DFT results

Compound  Symmetry  measured  Method  Mean atomic volume [Å³/atom]
InGe2TaO8  No. 15  -  r2SCAN  10.6
UAl2Si2  No. 65  -  r2SCAN  17.3
CaThSi3  No. 65  -  r2SCAN+rVV10  23.1
BiMn2O6  No. 162  -  r2SCAN  11.1
ScRhV2O8  No. 12  -  r2SCAN  12.4
Zr3N4  No. 10  Zr3N4 (I-43d): volume = 10.94 Å³/atom (diffraction)  r2SCAN  15.4
YRhIrSi2  No. 129  -  r2SCAN  16.3
K3LuI6  No. 146  -  r2SCAN+rVV10  45.1